DFT results

r2SCAN+rVV10 predicts that La3SbSi in Cmmm has a mean atomic volume of 31 Å^3/atom. r2SCAN gives Ba2Pt3Ga5 in Ibam a mean atomic volume of 21 Å^3/atom. r2SCAN gives Co2Fe5 in R-3m a mean atomic volume of 12 Å^3/atom. r2SCAN gives La2MnSi in Amm2 a mean atomic volume of 28 Å^3/atom. r2SCAN+rVV10 gives BrClSb2Se2 in P3m1 a mean atomic volume of 29 Å^3/atom. r2SCAN+rVV10 predicts that Bi2LaPt in P4/nmm has a mean atomic volume of 27 Å^3/atom. r2SCAN predicts that NbSb2V5 in P-4m2 has a mean atomic volume of 15 Å^3/atom. r2SCAN+rVV10 predicts that C17H14BrNO4 in P-1 has a mean atomic volume of 10 Å^3/atom. r2SCAN gives LuZn2 in Imma a mean atomic volume of 18 Å^3/atom. r2SCAN+rVV10 predicts that Cl6Fr2LiTl in Fm-3m has a mean atomic volume of 28 Å^3/atom. r2SCAN+rVV10 gives GaSe4Y6 in Cmcm a mean atomic volume of 25 Å^3/atom. r2SCAN gives Mg2MnN4Ta in P2/m a mean atomic volume of 10 Å^3/atom. r2SCAN gives Zr4InAl in C2/m a mean atomic volume of 22 Å^3/atom. r2SCAN gives Li3Cr2PuS6 in C2/m a mean atomic volume of 18 Å^3/atom. r2SCAN predicts that Al5Pd6Ti in Immm has a mean atomic volume of 14 Å^3/atom. r2SCAN+rVV10 predicts that Bi5Ca2In5 in C2/m has a mean atomic volume of 30 Å^3/atom. r2SCAN predicts that NaPbInF6 in P42nm has a mean atomic volume of 16 Å^3/atom. r2SCAN+rVV10 gives Ag2Cs3KSb2 in Pm a mean atomic volume of 39 Å^3/atom. r2SCAN+rVV10 gives Cs2NaCmBr6 in Fm-3m a mean atomic volume of 36 Å^3/atom. When C4H5CuN2S3 (P21/c) is measured, the volume is 13.02 Å³/atom (293 K, diffraction). r2SCAN+rVV10 predicts that C4H5CuN2S3 in P21/c has a mean atomic volume of 12 Å^3/atom. r2SCAN+rVV10 predicts that At3Br2Tl5 in C2/m has a mean atomic volume of 40 Å^3/atom. r2SCAN predicts that B2OsTb in Pnma has a mean atomic volume of 12 Å^3/atom. r2SCAN+rVV10 predicts that Rb3PbPu3Se8 in R-3m has a mean atomic volume of 33 Å^3/atom. r2SCAN gives FeRh4ZnGa2 in P4/mmm a mean atomic volume of 13 Å^3/atom. r2SCAN predicts that Au2Ga3Sr in C2/m has a mean atomic volume of 21 Å^3/atom. r2SCAN gives Ta3W in Pm-3n a mean atomic volume of 18 Å^3/atom. r2SCAN predicts that GaPt5Y2 in I4mm has a mean atomic volume of 18 Å^3/atom. r2SCAN+U predicts that Ca2CrO4 in Pna21 has a mean atomic volume of 13 Å^3/atom. r2SCAN+rVV10 gives Ho7PtI12 in R-3 a mean atomic volume of 36 Å^3/atom. r2SCAN gives AlSr4Zn3 in Pmm2 a mean atomic volume of 32 Å^3/atom. r2SCAN gives La4Mg3Sc in P4/mmm a mean atomic volume of 32 Å^3/atom. r2SCAN predicts that CeN6Pm2Pr3 in C2/m has a mean atomic volume of 17 Å^3/atom.